Computed values

monoclinic NaCa₃AlAs₂Se₂ [P2/m] by an optimally tuned hybrid (PBE-based) → tuned share of exact exchange at short range 30.8 %, spread of the Wannier function that it's tuned on 3.15 Å²
triclinic BiHf₁₆Ti₅O₄₄ [P1] by r2SCAN meta-GGA → density 9.12 g/cm³, energy above competing phases 46 meV/atom, cohesive energy 7.35 eV/atom
cubic Pb₂La₂O₇ [Fd-3m] by r2SCAN meta-GGA (remark: no self-trapped carrier was found) → electron self-trapping energy 0.00 eV
tetragonal Mg₄CdTe₅ [I-4] by DD-r2SCANH with spin-orbit coupling → excess of the least direct gap over the band gap by DD-r2SCANH 0.00 eV
monoclinic Gd₂Th₂UO₁₀ [C2/m] by r2SCAN meta-GGA → energy of a vacancy of O in a face 2.95 eV
trigonal NaRh₃Ga₂ [P-3m1] by r2SCAN meta-GGA → density 9.32 g/cm³, energy above competing phases 93 meV/atom, cohesive energy 4.26 eV/atom, states at Fermi level 0.39 per eV per atom
cubic ScRu₂Sb [Fm-3m] by r2SCAN+rVV10 → formation energy -0.67 eV/atom
cubic La₂Po₂O₇ [Fd-3m] by r2SCAN meta-GGA → shear modulus 67 GPa, Young's modulus 172 GPa
Hf3FeSi3 [Cmcm] by r2SCAN meta-GGA → net magnetic moment 0.00 μB/atom
triclinic Zn₁₀Ti₁₉O₄₈ [P1] by HSE06 hybrid DFT → volume 11.4 Å³/atom
monoclinic KHf₄Nb₂N₉ [C2] by revTPSS → volume 15.7 Å³/atom
orthorhombic Ca₂CdAs₂ [Cmc2₁] by DD-RSH-CAM with spin-orbit coupling → theoretical band gap 1.65 eV; vs measured: band gap = 1.0 eV (UV/vis absorption)